Calculated properties

Formula, Space group, Case, Method, Remark, Electron affinity (EA) [eV], lab value
cuprite-type Ag2O, -, "(111) surface, 5.4 Å film", DFT (PBEsol), -, 4.66, -
fcc LaH3, -, "(110) surface, 11.7 Å film", PBE+D3(BJ), -, 1.79, -
Sc3Al2N5, C2/m, "(100) surface, 13.9 Å film", HSE06+D3(BJ), -, 2.97, -
skippenite (Bi2Se2Te), R-3m, "sheet, 3 layers", HSE06@PBE, -, 4.61, -
ordered Mg0.5Cd0.5O, No. 123, "(110) surface, 6.9 Å film", DFT (PBE), -, 3.82, -
NaSnSb (sodium tin antimonide), No. 186, "(10-10) surface, 3.7 Å film", HSE06 hybrid DFT, -, 3.86, -
HfZrSnSe5S, -, isolated sheet, optB88-vdW, -, 5.50, -
orthorhombic tridymite (SiO2), No. 20, "(110) surface, 4.4 Å film", DFT (PBE), -, 2.90, "SiO2 (amorphous): electron affinity 0.9 eV (300 K, approximate)"
KMgBi, P4/nmm, "(100) surface, 12.2 Å film", r2SCAN+rVV10, -, 2.94, -
2H-MoTe2, P63/mmc, "sheet, 2 layers", rev-vdW-DF2, -, 4.07, "MoTe2 (P63/mmc): electron affinity 4.14 eV (film, 5.6 nm, UPS valence edge combined with the Tauc gap)"
SnS (tin sulfide), No. 62, "(110) surface, 9.4 Å film", WC, doubtful, 4.27, "SnS (Pnma): electron affinity 3.65 eV (single crystal, 300 K, XPS and IPES)"
Pb2SSe, P3m1, "(11-20) surface, 8.4 Å film", TPSS, -, 3.51, -
orthorhombic GeSe, -, "isolated sheet, 2 layers", DFT-LDA, -, 3.85, GeSe (Pnma): electron affinity 4.27 eV (ionisation energy less the band gap)
hexagonal WO3, No. 191, "(11-20) surface, 8.6 Å film", DFT (PBEsol), -, 6.22, WO3 (P21/c): electron affinity 6.4 eV
K3BrI2, No. 164, "(10-10) surface, 17.2 Å film", DFT (PBE), -, 1.47, -
BAs, No. 42, "isolated sheet, 4 layers", HSE06 hybrid DFT, -, 4.23, -
ordered InSb0.5As0.5, No. 115, "(100) surface, 6.8 Å film", optB88-vdW, -, 4.37, -
CdCl2 (cadmium chloride), No. 166, "isolated sheet, 1 layer", r2SCAN+D4, -, 3.66, -
pyrite-type PdSe2, -, "(110) surface, 4.5 Å film", DFT (PBEsol), -, 5.00, "PdSe2 (Pbca): electron affinity 4.35 eV (nanostructure, 10.5 nm thick nanosheet)"
WSSe, Cm, "sheet, 1 layer", DFT-LDA, -, 3.96, -
HfPtSSe3, Cm, "sheet, 1 layer", r2SCAN meta-GGA, doubtful, 4.89, -
CaCd2Sb2 (calcium cadmium antimonide), No. 164, "(10-11) surface, 10.6 Å film", PBE+D3(BJ), -, 3.79, -
1T-SnSe2, -, "isolated sheet, 1 layer", PBE+D3(BJ), -, 5.18, SnSe2 (P-3m1): electron affinity 5.18 eV (n-type)
orthorhombic MgGeN2, Pna21, "(100) surface, 11.0 Å film", DFT (PBEsol), -, 3.50, -